According to HSE06 hybrid DFT, KAg2PCl6 (R3) (+3% biaxial strain in the (0001) plane, other dimensions held) has a computed minimum direct energy gap of 3.891 eV, an elastic strain energy of 1.263 meV per atom and a half-trace of the in-plane stress tensor (compression negative) of 0.312 GPa.
At the mTASK level, 3R-CuO2Y (+2.4% biaxial strain parallel to (10-10), zero out-of-plane strain) shows a computed bandgap energy of 3.5 eV. Experiment gives unstrained CuO2Y (phase not stated) an optical gap of 3.5 eV.
At the MACE-MPA-0 (machine-learned potential) level, Y3La3Ta2O14 (C2) shows a minimum optical phonon frequency ω_min at the Γ point (imaginary modes negative) of 75.99 cm⁻¹.
At the HSEsol+SOC level, InNiSr (Pnma) (in the unit cell of SrPtIn) shows an electronic density of states near the Fermi level (within about 0.4 eV) of 0.516 states/eV per atom.
According to Stillinger-Weber (force field), Hg4SSe3 (Pmm2) (remark: without LO-TO splitting) has a highest Γ-point phonon frequency of 334 cm⁻¹.
At the PET-OMAD-S+D3(BJ) (machine-learned potential) level, ILi4N (P4/nmm) shows a minimum optical phonon frequency ω_min at the Γ point (imaginary modes negative) of -245.8 cm⁻¹.
At the DFT (PBEsol) level, β-CCuNS (R3m) shows a computed bandgap energy of 2.1 eV. In the lab, it shows a band gap of 3.6 eV (beta, hexagonal (rhombohedral), powder, UV-visible absorption).
At the evGW0@PBEsol level, AlBrF (P-1) shows a computed bandgap energy of 5.3 eV.
At the PET-MAD-S 1.6+D3(BJ) (machine-learned potential) level, GeO8SrV2 (P-3) shows a minimum optical phonon frequency ω_min at the Γ point (imaginary modes negative) of 35.67 cm⁻¹.
At the HISS level, AlB4NP4 (R3m) (under 10 GPa pressure) shows an electronic density of states near the Fermi level (within about 0.2 eV) of 0.115 states/eV per atom.
At the DD-PBE0 level, LuO4Sb (I41/amd) shows a computed minimum direct energy gap of 4.804 eV.
According to mBEEF, C12H8N2Se4 (P-1) has a reciprocal of the direction-averaged inverse hole effective mass of 1.440 m0.
At the PET-OMAD-S (machine-learned potential) level, CGe5Si5Ta (P3m1) shows a G_H of 33.56 GPa, a Hill Young's modulus E_H of 88.91 GPa, a c11 of 116.6 GPa, a c12 of 46.39 GPa, a c13 of 67.32 GPa and a c33 of 204.2 GPa.
At the DFT (PBEsol) level, Pd6SbTe2 (I4mm) (under 10 GPa pressure) shows a computed bandgap energy of 0.0 eV.
According to r2SCAN meta-GGA, F6TlU (R-3) has a total magnetic moment per atom of 0.1 μB per atom.
At the r2SCAN meta-GGA level, CoMgMnPt (F-43m) (in the unit cell of MgMnRhPt) shows a total magnetic moment per atom of 1.3 μB per atom.